Formula, Symmetry, System, Method, Remark, Result, observed
NbTa3C4, Cmmm, -, DFT (PBEsol), -, DOS near E_F (about ±0.4 eV) 0.318 states/eV per atom; relative energy E_rel (reference: I4/mmm ordering) -0.830 meV/atom, -
Cr5Sr5Si6, Cm, -, DFT (PBEsol), -, DOS near E_F (about ±0.4 eV) 0.603 states/eV per atom; spin polarization around the Fermi energy 4.01 %; largest on-site spin moment 2.477 μ_B, -
NbTaO4, Pmmm, at a pressure of 6 GPa, DFT (PBEsol), -, DOS near E_F (about ±0.4 eV) 0.417 states/eV per atom, -
Ni2TaHf2Si3, Cm, biaxially strained by -1.6% in the (001) plane, TPSS, -, DOS near E_F (about ±0.4 eV) 0.424 states/eV per atom, -
VW3S8, Pmm2, "ε = +1.6% along [100], all other strain components zero", PBE+D3(BJ), -, "DOS near E_F (about ±0.4 eV) 0.235 states/eV per atom; strain-induced change in total energy 2.973 meV/atom; σ (uniaxial, tension positive) 3.598 GPa", -
Pt2Ti2SSe7, P3m1, under +5.4% shear between [1-100] and [11-20], GFN1-xTB (tight binding), doubtful: this method may have relaxed the cell to another structure than the given one, DOS near E_F (about ±0.4 eV) 1.137 states/eV per atom; strain-induced change in total energy -19.15 meV/atom; shear stress σ_s 0.932 GPa, -
Hf5Si3, P6_3/mcm, -, DFT (PBE), -, DOS near E_F (about ±0.4 eV) 0.456 states/eV per atom, -
Fe5B2P, I4/mcm, biaxially strained by +1.5% in the (001) plane, rev-vdW-DF2, -, DOS near E_F (about ±0.4 eV) 0.980 states/eV per atom; spin polarization around the Fermi energy -39.82 %; largest on-site spin moment 1.820 μ_B, "unstrained Fe5B2P (tetragonal, I4/mcm): ordered moment 1.73 μB (for Fe, magnetization)"
TaHfSi, Pnma, -, DFT (PBE), -, DOS near E_F (about ±0.4 eV) 0.502 states/eV per atom, -
VCd2O4, I4/mmm, -, DFT (PBEsol), doubtful, DOS near E_F (about ±0.4 eV) 0.400 states/eV per atom, -
BiPd, Cmc21, +1.6% biaxial strain in the (100) plane, optB88-vdW, -, DOS near E_F (about ±0.4 eV) 0.451 states/eV per atom, -
Pb3Si4C3Ge4, R3m, -, DFT-LDA, -, DOS near E_F (about ±0.4 eV) 0.288 states/eV per atom, -